Calculated properties

compound, space group, case, theory, remark, highest zone-center phonon frequency [cm⁻¹], experiment
ScTiV2P2, I4mm, -, PET-OMAD-S (machine-learned potential), without LO-TO splitting, 394, -
BaCoAsO6, P312, -, SOGGA, without LO-TO splitting, 693, -
RbSnAs, R3m, -, r2SCAN, without LO-TO splitting, 215, -
NiCu4Sn, F-43m, -, r2SCAN, without LO-TO splitting, 365, -
CdI2-type SiS2, P-3m1, -, SevenNet-0+D3(BJ) (machine-learned potential), without LO-TO splitting, 537, "SiS2 (bulk chain structure of edge-sharing tetrahedra, Ibam): highest zone-centre phonon 630 cm⁻¹ (Raman)"
ordered Ga0.75Al0.25Sb, Amm2, -, HSE06, without LO-TO splitting, 327, -
Zr2AgAl, Pmm2, -, PET-MAD-S 1.6 (machine-learned potential), doubtful: it relaxed to a cell whose proportions differ from the given one's by over 8%; without LO-TO splitting, 297, -
YZrF6, Fm-3m, +0.5% uniaxial strain parallel to [110], HSE06, without LO-TO splitting, 567, -
LuCuSi, P63mc, -, PET-MAD-S 1.6 (machine-learned potential), doubtful; without LO-TO splitting, 323, -
Si2CN4, Aea2, "uniaxially strained by +2.4% along [100], zero transverse strain", HISS, without LO-TO splitting, 2369, -
Ta3InB, Pm-3m, -, PET-MAD-S 1.6 (machine-learned potential), without LO-TO splitting, 708, -
L21 MnCu2Al, -, -, r2SCAN, without LO-TO splitting, 284, -
ordered Mg0.4Cd0.4Hg0.2Te, R3m, -, HSE06, without LO-TO splitting, 273, -
WAlO4, C2/m, under biaxial strain of +2% in the (001) plane, r2SCAN, without LO-TO splitting, 874, -
BeLiVO4, I-4, under biaxial strain of +0.75% in the (100) plane, r2SCAN, without LO-TO splitting, 888, -
Ni2Al2Ge, P-3m1, -, r2SCAN, without LO-TO splitting, 375, -